compound	space group	case	theory	remark	result	experiment
SrSnP	P4/nmm	(100) surface, 10.8 Å film	PET-MAD-S 1.6 (machine-learned potential)	-	surface formation energy 0.8 J/m²	-
W3NbS8	Pmm2	As_S (site 3 of 4), substituted fraction x = 1/16	DFT (LDA)	-	density of electronic states g(E) within roughly 0.4 eV on either side of the Fermi level 0.295 states/eV per atom	-
SnGeSi6O16	C2	-	DFT-PBEsol	-	ρ 2.766 g/cm^3; avg. NN distance r_NN 1.642 Å; cell length a 15.96 Å; unit-cell edge length b 7.187 Å; c-axis length 7.204 Å; β angle of the conventional unit cell 116.5 °	-
Si4C3Sn	P3m1	-	DFT-PBEsol	-	cell volume per atom 14 A^3/atom	-
MgO	Fm-3m	Bi substituting for Mg, 12.5% Bi	DFT-PBEsol	-	cell length a 4.412 Å; average bond length at the dopant site (6 nearest neighbors) 2.363 Å; volumetric strain based on volume per atom 15.14 %	-
LiNbO2	P63/mmc	(11-20) surface, 7.3 Å film	PET-OMat-S (machine-learned potential)	-	surface formation energy 2.0 J/m²	-
Sn2S3Se	Imm2	-	HSE06@PBE	-	calculated lowest direct band-gap energy E_dir 1.349 eV	-
InBP2 (11-20)	R3m	7.3 Å thick film	PBEsol+D3(BJ)	-	ionization potential 5.0 eV	-
ZnPTe3	C2/m	-	PBE+D3(BJ)	-	cell volume per atom 27 A^3/atom	-
BiSb	R3m	neutral Sb-on-Bi antisite, 32-atom cell, Bi-rich	PET-MAD-S 1.6+D3(BJ) (machine-learned potential)	-	E_f 0.1 eV	-
Ga2AlIn3S3Se3	Cm	two-dimensional crystal, 2-layer stack	PBE0@PBE	doubtful	electron affinity χ 3.3 eV	-
BiSb3Se2Te4	Pm	two-dimensional crystal, 1 monolayer	PBE+D3(BJ)	-	avg. NN distance r_NN 2.932 Å; height difference Δz between the highest and lowest atoms 7.349 Å; cell length a 4.187 Å; unit-cell edge length b 7.268 Å	-
Nb2Cd3P4	P-43m	Al substituting for Cd, 1 in 12	DFT-r2SCAN	-	density of electronic states g(E) within roughly 0.4 eV on either side of the Fermi level 0.545 states/eV per atom	-
Ga2TeSe	Cm	-	DFT (LDA)	-	calculated energy gap 0.7 eV	GaTe0.5Se0.5 (alloy, monoclinic, C2/m): band gap = 1.8 eV (nanostructure, photoluminescence)
Al4ZnNi (100)	I422	6.0 Å thick film	DFT-r2SCAN	-	work function φ 4.4 eV	-
Al2Sc4YN7	Cm	neutral V_Sc (site 4 of 4), 42-atom host supercell	DFT-r2SCAN	doubtful: the moment doesn't fit the electron count, so bands are partly filled on this k-mesh	total magnetic moment per cell 1.244 μB; highest spin magnetic moment among all atomic sites 0.143 μB	-